PBE0@PBE predicts that a 2D form of calcium dibromide (CaBr$_2$) has a theoretical electronic band gap of 7.28 eV. DFT (PBE) predicts that a 2D form of indium(II) sulfide (InS) (on the lattice of InSe) has a softest optical mode frequency at q = 0 (negative if unstable) of 37.81 cm^-1. DFT (PBE) predicts that PbCdS2 (P3m1) (at 3 GPa) has a ΔV/V$_0$ of -6.608 %. DFT (PBEsol) gives CLi (Immm, #71) (+2.4% biaxial strain in the (001) plane) an energy relative to the unstrained structure of 4.611 meV/atom and a mean in-plane normal stress in the tension-positive convention of 2.833 GPa. DFT (PBE) predicts that VSn3S8 (R-3m) has an enthalpy of formation of -0.42 eV/atom. DFT (PBE) predicts that CaY (Pm$\bar{3}$m, #221) (-1% uniaxial strain along [110]) (remark: without LO-TO splitting) has an ω$_{max}$(Γ) of 175 cm^-1. PBE+D3(BJ) predicts that Hf$_2$Se$_8$SnV (P$\bar{3}$m1, #164) has a net magnetic moment μ of 0.09 μB/atom. GLLB-SC predicts that Ga3AlP3As (Cm) has a hole eff. mass (directional harmonic avg.) of 0.241 m_e. WC predicts that a sheet of Hf2VSe6 (+2.4% biaxial strain in its plane) has a DOS within ~0.2 eV of E$_F$ of 0.546 states/eV per atom, a spin polarisation in the vicinity of the Fermi level of 86.36 % and a maximum local spin moment of 1.181 μ_B. PET-OMat-S (machine-learned potential) predicts that GeIrPd$_5$Si$_2$ (Amm2, #38) has an enthalpy of formation of -0.57 eV/atom. SevenNet-0 (machine-learned potential) predicts that FeLa$_2$MoSn$_2$ (P$\bar{4}$m2, #115) has a softest optical mode frequency at q = 0 (negative if unstable) of -43.09 cm^-1. PBE+D3(BJ) predicts that Sn3S5Se (Cm) (+1.5% shear strain between [100] and [010]) has a m$_e$* of 0.38 m_e. HSE06@PBE predicts that tetragonal strontium hafnium oxide (+1.5% uniaxial strain along [100]) has a theoretical direct gap E$_g$,dir of 5.782 eV. Measurements on SrHfO3 (Pnma) find a band gap of 6.1 eV (film, spectroscopic ellipsometry). MACE-MPA-0 (machine-learned potential) predicts that Cu$_2$H$_2$OS (Pm, #6) (-1.6% biaxial strain in the (001) plane) has a softest optical mode frequency at q = 0 (negative if unstable) of 80.11 cm^-1. PBEsol0 predicts that high-temperature clinoenstatite (magnesium metasilicate) (+2% uniaxial strain along [001]) has a theoretical direct gap E$_g$,dir of 6.998 eV. In experiments on unstrained MgSiO3 (enstatite, Pbca), the band gap is 8.8 eV (300 K, normal-incidence specular reflectance). DFT-LDA gives BiGeS$_7$Sb$_3$ (P3m1, #156) an enthalpy of formation of -0.33 eV/atom. HSE06 hybrid DFT gives GeS$_3$Se$_3$Sn$_2$ (Cm, #8) (on the lattice of ZrSn2S3Se3) a theoretical direct gap E$_g$,dir of 1.434 eV. DFT (PBEsol) predicts that As$_3$Ga$_6$PSb$_2$ (Cm, #8) (on the lattice of In6PAs3Sb2) has a mean distance to the closest neighbouring atom of 2.608 Å and a first-shell ⟨d⟩ at the Ga site of 3.003 Å. DFT-LDA predicts that Mo$_3$NbS$_6$Se$_2$ (P3m1, #156) has a mean atomic volume of 17.8 Å³ per atom. SevenNet-0 (machine-learned potential) gives Co$_2$TiV (Pmm2, #25) a bulk modulus of 155 GPa. DFT (PBEsol) predicts that monoclinic tungstia (P2$_1$/c, #14) (+2% biaxial strain in the (001) plane) (remark: doubtful) has a m$_e$* of 0.33 m_e. In the lab, unstrained WO3 (P21/c) shows an electron mass of 0.9 m_e (298 K, approximate value). DFT (PBE) predicts that α-trisilicon tetranitride (+2.4% biaxial strain in the (11-20) plane, other dimensions held) has a theoretical electronic band gap of 4.37 eV. Measurements on unstrained Si3N4 (P31c) find an optical gap of 5.6 eV (powder, diffuse reflectance edge). PBE+D3(BJ) predicts that B$_2$NP (Cm, #8) has an a of 5.735 Å, a lattice parameter b of 2.747 Å, a c-axis length of 4.954 Å, a density of 2.892 g/cm^3, a mean distance to the closest neighbouring atom of 1.611 Å and a lattice angle β of the conventional cell of 101.5 degrees. PBE+U gives AsLiO$_4$V (Cmcm, #63) an a of 5.784 Å, a lattice parameter b of 8.848 Å and a c-axis length of 6.272 Å.